First-principles data

Crystal, Space group, Theory, Volume [Å³ per atom], experiment
Hf6IrSb2, "P-62m, no. 189", r²SCAN, 21, -
Ba8Ga10O5(BO3)12, "P-1, no. 2", r²SCAN, 13, -
KCON5, "P2_1/c, no. 14", r²SCAN, 13, -
MgCo4Zn8, "I4/mmm, no. 139", r²SCAN, 14, -
Ti5Os2, "R-3m, no. 166", r²SCAN, 15, -
V6GeP, "Pm-3, no. 200", r²SCAN, 13, -
MgCoGa, "I4mm, no. 107", r²SCAN, 14, -
Sc4Pt2Au, "R-3m, no. 166", r²SCAN, 20, -
Y3Pd4Ga2, C2/m, r²SCAN, 20, -
Ba2MgAu6Si, "R-3m, no. 166", r²SCAN, 24, -
Tm3PbC, Pm-3m, r²SCAN, 22, -
RbTlNpF6, "P-31c, no. 163", r²SCAN, 21, -
CdGa2Br2Cl2, C2/m, r2SCAN+rVV10, 28, -
Rb4TiO4, P-1, r²SCAN, 21, -
CeHoEr2N4, P2/m, r²SCAN, 15, -
K3Pr2HoSe6, "C2/m, no. 12", r2SCAN+rVV10, 30, -
Zr4Ag, "I4/mmm, no. 139", r²SCAN, 22, -
Na2CaSbH, "P4/mmm, no. 123", r²SCAN, 22, -
Ca5In2Si2, "Cmce, no. 64", r²SCAN, 28, -
La4SnAsTe2, "P2/m, no. 10", r2SCAN+rVV10, 33, -
C15 NpIr2, -, r²SCAN, 18, volume 17.64 Å³/atom (diffraction)
DyRu2P2, I4/mmm, r²SCAN, 15, -
CuP3O9, "P2_12_12_1, no. 19", r²SCAN, 12, -
Y3Fe2Ge3, Cmcm, r²SCAN, 20, -